PtCoSi₂, thin (010)-oriented layer, about 12 Å thick (on the ordered crystal's own axes), with Pd for the outermost Pt by DFT-r2SCAN → N(E) within ~0.2 eV of EF 0.265 states/eV per atom
Ta₃Cl₈, isolated sheet by PET-OMAD-S (machine-learned potential) → enthalpy of formation -1.3 eV/atom
FeCoAs2 [Pmn21], (010) surface, 15.6 Å film by PW91 (remark: doubtful: it includes the strain energy of another functional's geometry) → specific surface energy 2.1 J m⁻²
MnP-type ZrTe(001) [Pnma, no. 62], 14.0 Å film by DFT-PBEsol → calculated band gap 0.0 eV
Re₂C(101̄0) [P6₃/mmc, no. 194], 9.9 Å film by PET-MAD-S 1.6 (machine-learned potential) → specific surface energy 3.7 J m⁻²
Zr4Pd2O [Fd-3m], C substituting for O, 1 in 4 by RPBE (remark: doubtful: it includes the strain energy of another functional's geometry) → ΔE_sub 2.8 eV
rutile-type IrO₂(100), 11.3 Å film by r2SCAN+rVV10 → specific surface energy 2.7 J m⁻²
B₃BiAsSb(112̄0) [P3m1, no. 156], 5.5 Å film by DFT-PBEsol → mean nearest-neighbour (NN) spacing 2.104 Å, film thickness (nucleus to nucleus) 4.410 Å, shortest interatomic distance 1.747 Å
ordered HfTa₀.₅Nb₀.₅C₂ [P4/mmm, no. 123] by DFT (LDA) → N(E) within ~0.2 eV of EF 0.287 states/eV per atom
In2GaB3N3P3 [P31m] by DFT-PBEsol (remark: doubtful: it includes the strain energy of another functional's geometry) → E_mix (ref. InBNP and GaBNP, both P3m1) -0.532 meV atom⁻¹
Sn3GeSi2N8 [Imm2] by DFT-PBEsol → lattice constant a 5.974 Å, unit-cell edge length b 6.070 Å, lattice parameter c 8.496 Å
Ti2CN [P-3m1], Hf substituting for Ti, 5.56% Hf by DFT-PBEsol → N(E) within ~0.4 eV of EF 0.413 states/eV per atom
HgZnSe2 [P63mc], (10-10) surface, 10.8 Å film by DFT-PBEsol → E_vac − E_VBM 5.3 eV
nitratine (NaNO₃) [R3̄c, no. 167], neutral interstitial N (Nᵢ), 30-atom cell, from the pure elements by DFT-PBE → formation enthalpy 2.3 eV
Nb₃Ti₇Si₆ [P6̄2m, no. 189], Ta incorporated on the Ti sublattice (TaTi) (8-fold site), 14.3% Ta by LDA (VWN) → N(E) within ~0.4 eV of EF 0.841 states/eV per atom
Fe₂KAs₂ [I4/mmm, no. 139] by DFT-PBE → lattice constant a 3.735 Å, lattice parameter c 14.23 Å, crystal density 5.028 g/cc, mean nearest-neighbour (NN) spacing 2.552 Å, shortest interatomic distance 2.339 Å [expt.: a = 3.842 Å]
quartz-type GaPO₄ by SevenNet-0 (machine-learned potential) → volume per atom 14 A^3/atom [expt.: volume 12.74 Å³/atom (293 K, diffraction)]
Hg₅CdSe₅S [Pm, no. 6] by DFT-r2SCAN (remark: doubtful: it includes the strain energy of another functional's geometry) → enthalpy of formation -0.3 eV/atom
CaF2-type NiSi₂(110), 5.8 Å film by DFT-PBE → work function φ 5.0 eV [expt.: NiSi2 (Fm-3m): work function 5.03 eV]
Ca₂NI [R3̄m, no. 166], neutral N monovacancy (VN), 28-atom cell by DFT (LDA) (remark: doubtful) → total magnetization of the cell 0.000 Bohr magnetons, maximum local spin moment 0.000 Bohr magnetons
WC-type MoP(112̄0), 9.6 Å film by DFT-PBEsol → mean nearest-neighbour (NN) spacing 2.407 Å, film thickness (nucleus to nucleus) 8.293 Å, shortest interatomic distance 2.360 Å
CdI2-type PtSe₂, neutral antisite Pt on the Se sublattice (PtSe), 27-atom cell, Pt-rich by rev-vdW-DF2 (remark: doubtful: it includes the strain energy of another functional's geometry) → formation enthalpy 0.3 eV
CsAs₄F₁₃ [I4̄, no. 82], neutral F monovacancy (VF) (site 4 of 4), 36-atom cell by DFT-PBEsol → total magnetization of the cell 1 Bohr magnetons
Sb2SeSI2 [Pmc21] by PET-MAD-S 1.6+D3(BJ) (machine-learned potential) → volume per atom 31 A^3/atom
ordered Ga₀.₇₅Al₀.₂₅N [P3m1, no. 156], C incorporated on the N sublattice (CN) (site 3 of 4), 1 in 16 by DFT-PBE → ΔE_sub 4.1 eV
Na₂PS₃ [C2/m, no. 12], neutral Na monovacancy (VNa) (site 2 of 2), 36-atom cell, from the pure elements by PET-OMat-S (machine-learned potential) → formation enthalpy 2.4 eV
MgZnO2 [Pmma], under +2% of biaxial strain in the (100) plane ({0001} on the underlying hexagonal axes) by PBE+D3(BJ) → lattice constant a 4.242 Å, unit-cell edge length b 3.559 Å, lattice parameter c 6.126 Å
MoWVSi₆ [Fmm2, no. 42], neutral antisite W on the Si sublattice (W_Si) (next to 3 Mo, 5 Si, 1 V and 1 W), 27-atom cell by DFT-PBE (remark: doubtful: the average over energy may be far from the value at the Fermi level itself, and can even change the other way) → N(E) within ~0.4 eV of EF 0.288 states/eV per atom
NiPtSi₂ [P4mm, no. 99] by SevenNet-l3i5 (machine-learned potential) (remark: doubtful: it relaxed to a cell whose proportions differ from the given one's by over 8%) → volume per atom 13 A^3/atom
PdPtSi [I4̄m2, no. 119], neutral Pt monovacancy (VPt), 24-atom cell, from the pure elements by DFT-r2SCAN → formation enthalpy 2.2 eV
MoNbN₂ [P3m1, no. 156] by PET-MAD-S 1.6 (machine-learned potential) → enthalpy of formation -0.9 eV/atom
AlInNSb(112̄0) [P3m1, no. 156], 7.8 Å film by DFT-PBE (remark: doubtful: it includes the strain energy of another functional's geometry) → specific surface energy 0.2 J m⁻²